Compound  Symmetry  Case  Theory  Remark  Result  experiment
SrBi2O4  C2/m  -1% uniaxial strain along [001]  HSE06+D3(BJ)  -  calculated Eg^dir 3.813 eV; E(ε) − E(0) 0.188 meV/atom; longitudinal stress in uniaxial tension (+) or compression (−) -0.370 GPa  -
SrLaNaSSe2  Cmcm  -  HISS+SOC  -  calculated Eg^dir 3.181 eV  -
Fe2Zn2OSe3  C222  -  HISS  -  largest on-site spin moment 3.590 Bohr magnetons  -
half-Heusler HfIrBi  F-43m  -  r2SCAN  -  calculated Eg 0.00 eV  -
Ta2NbCN2  Cm  -  r2SCAN  -  density of electronic states g(E) within roughly 0.4 eV on either side of the Fermi level 0.405 states/eV per atom; frequency of the highest optical mode at Γ in the computed cell 647.4 cm⁻¹; Ta2NbN3–Ta2NbC3 mixing energy (Amm2 endmembers as reference) -22.69 meV/atom  -
Co2NiCu3Sn6  #148  at 16 GPa  PET-OMAD-S (machine-learned potential)  -  lowest zone-center optical phonon frequency (negative if imaginary) 81.65 cm⁻¹  -
InAl4P5  #44  -  PBEsol  -  static εr 11.1  -
Ti6SnPb  #38  -  PBEsol  -  average volume per atom 17.6 Å³ per atom  -
YPb2  Cmcm  +1.5% biaxial strain in the (100) plane  PBEsol  -  E(ε) − E(0) 3.531 meV/atom; average in-plane stress (tensile positive) 1.328 GPa  -
HfTiSi2C4  P3m1  -  r2SCAN+D3(BJ)  -  formation energy per atom -0.19 eV/atom  -
ZnTa2O6  Imm2  -  AM05  -  average volume per atom 12.1 Å³ per atom  ZnTa2O6 (Pbcn): volume 11.32 Å³/atom (diffraction)
FePtRhGe  #216  -  LDA  -  formation energy per atom -0.11 eV/atom  -
K2PtSeS  #15  -  PET-OMat-S (machine-learned potential)  -  formation energy per atom -0.93 eV/atom  -
rock-salt ZrN  Fm-3m  -2.4% biaxial strain in the (111) plane, other dimensions held  LAK  -  density of electronic states g(E) within roughly 0.2 eV on either side of the Fermi level 0.314 states/eV per atom; average band velocity magnitude at EF 10.47 10⁵ m/s; E(ε) − E(0) 27.18 meV/atom; average in-plane stress (tensile positive) -15.25 GPa  -
BeNa2I3Br  Cm  -  PBEsol  -  bulk modulus B0 9 GPa  -
SnGe4Si  #44  at 3 GPa  r2SCAN  -  average volume per atom 23.3 Å³ per atom  -
W2Se2STe  #8  -  HISS  doubtful: it includes the strain energy of another functional's geometry  W2S3Te–W2Se3Te mixing energy (Imm2 endmembers as reference) 9.644 meV/atom  -
Rb2SrIn  #123  -  HISS+SOC  -  lowest zone-center optical phonon frequency (negative if imaginary) 27.12 cm⁻¹  -
Hf3Zr2S6Se4  #156  at 2 GPa  r2SCAN+D3(BJ)  -  cell parameter a 3.663 Å; c-axis lattice parameter 28.95 Å; ρ 6.054 g/cc; average nearest-neighbor distance 2.579 Å; shortest Zr–neighbor distance in the first coordination shell 2.542 Å; distance from zirconium to the furthest atom in its first coordination sphere 2.671 Å  -
tungstenite (WS2)  #194  +2.25% uniaxial strain along [11-20], other dimensions held  GFN1-xTB (tight binding)  -  calculated Eg^dir 1.965 eV  WS2 (P63/mmc): smallest direct gap 1.97 eV (roughly, as the A exciton's energy, at an unstated temperature, by spectroscopic ellipsometry, on exfoliated multilayer flakes)
Sr2Ni3  #164  -  RPA@r2SCAN  -  formation energy per atom -0.02 eV/atom  -
Cu2Ga2O5  #160  -  r2SCAN  -  formation energy per atom -1.32 eV/atom  -
Mg2Co3Ga  #166  +2% biaxial strain in the (0001) plane, other dimensions held  r2SCAN+rVV10  -  net magnetic moment μ 0.71 μB/atom  -
CdCu  P-6m2  -  PBEsol  -  lowest zone-center optical phonon frequency (negative if imaginary) 101.8 cm⁻¹  -